Simulation summary

[DFT (LDA)] Ga2In2Se3Te (space group P3m1, #156), +1.5% biaxial strain in the (0001) plane, other dimensions held (remark: doubtful: the gap is so narrow that the bands may be crossed or inverted): calculated band gap = 0.06 eV
[DFT-HSE06] HfSnO4 (space group Cmmm), +2% biaxial strain in the (001) plane: calculated band gap = 3.66 eV
[DFT-HSE06] AlSc2GaN4 (space group I4/mmm, #139), at 6 GPa: calculated band gap = 1.67 eV
[DFT-PBEsol] Zn2CaP2 (space group P-3m1, #164), -3% uniaxial strain along [0001], other dimensions held: calculated band gap = 0.56 eV
[PBEsol+D3(BJ)] In3Ga2AlSb6 (space group P3m1), P3m1 order with 25% unlike pairs: calculated band gap = 0.00 eV
[DFT-PBE] Mn2NiGaN (space group P4/mmm): calculated band gap = 0.00 eV
[PBE0] h-BN (space group P63/mmc), at 1.5 GPa: calculated band gap = 5.32 eV [experimental value: BN (hexagonal, P63/mmc) at ambient pressure: band gap 5.8 eV (direct)]
[GW (G0W0 from PBEsol)] cubic ZrBaO3 (space group Pm-3m, #221), +1.5% uniaxial strain along [001]: calculated band gap = 4.66 eV [experimental value: unstrained ZrBaO3 (perovskite, Pm-3m): band gap 5.0 eV (powder, optical spectroscopy)]
[GW (G0W0 from PBE)] rocksalt PbTe, at 3 GPa: calculated band gap = 0.75 eV [experimental value: PbTe (Fm-3m) at ambient pressure: band gap 0.31 eV (direct)]
[DFT-PBEsol] GaSe (space group I4/mcm, #140), +1.2% uniaxial strain along [110]: calculated band gap = 0.00 eV [experimental value: unstrained GaSe (layered): band gap 2.05 eV]
[PBE0] Ti3Se2O4 (space group C2, #5), +3% biaxial strain in the (001) plane: calculated band gap = 3.02 eV
[GW (G0W0 from PBE)] HfPbLi2Se4 (space group Pmm2, #25), at 2 GPa: calculated band gap = 0.86 eV
[DFT-PBEsol] MoTiSe2Te2, isolated sheet, on the lattice of WMoSe2Te2: calculated band gap = 0.00 eV
[r2SCAN+rVV10] W3S5Te, isolated sheet: calculated band gap = 1.81 eV
[DFT-r2SCAN] Ru2LaKO6 (space group I-42m, #121), +0.75% biaxial strain in the (001) plane: calculated band gap = 0.00 eV
[DFT-r2SCAN] ZrYNO2 (space group Pmma, #51): calculated band gap = 1.31 eV
[DFT-PBE] WGeSi (space group I4mm), -1.2% uniaxial strain along [110]: calculated band gap = 0.00 eV
[GW (G0W0 from PBE)] Janus SnSSe, +3.6% uniaxial strain along [11-20], other dimensions held: calculated band gap = 1.05 eV [experimental value: SnSSe (alloy, P-3m1): band gap 1.59 eV (nanostructure, diffuse reflectance)]
[DFT (LDA)] Nb3MoCo8 (space group P-4m2), at 12 GPa: calculated band gap = 0.00 eV
[DFT-PBE] VTi2WO8 (space group Pmmm, #47), on the lattice of WNb2VO8: calculated band gap = 0.00 eV
[TPSS] NiZrH2 (space group Cmmm, #65): calculated band gap = 0.00 eV
[DFT-r2SCAN] ZnTe (space group F-43m, #216): calculated band gap = 1.80 eV [experimental value: band gap 2.26 eV (cubic, 300 K)]
[PBE0@PBE] GeS2-II, -1.5% biaxial strain in the (110) plane, other dimensions held: calculated band gap = 4.04 eV [experimental value: unstrained GeS2 (amorphous): optical gap 3.15 eV]
[B3PW91] PbSiS4 (space group I-4, #82): calculated band gap = 2.08 eV
[DFT-HSE06] ordered AlSe0.75S0.25 (space group P3m1, #156), on the lattice of Ga4Se3S: calculated band gap = 1.59 eV
[r2SCAN+rVV10] WTaN2 (space group P3m1, #156), +1.6% biaxial strain in the (0001) plane: calculated band gap = 0.00 eV
[DFT-PBEsol] Ag (space group Fm-3m, #225), at 9 GPa: calculated band gap = 0.00 eV [experimental value: Ag (Fm-3m) at ambient pressure: band gap 0 eV (a metal, no gap)]
[GW (G0W0 from PBE)] Ta2LiAgO6 (space group Cmmm, #65): calculated band gap = 2.97 eV
[DFT-HSE06] BiSbI6, isolated sheet: calculated band gap = 2.93 eV
[DFT-PBEsol] cubic MoPbO3, at 2 GPa: calculated band gap = 0.00 eV
[DFT-HSE06] Ge4SSeTe2 (space group Pm, #6): calculated band gap = 0.88 eV
[DFT (LDA)] Sn2AsBr (space group Amm2, #38), +3% uniaxial strain along [100], other dimensions held: calculated band gap = 0.00 eV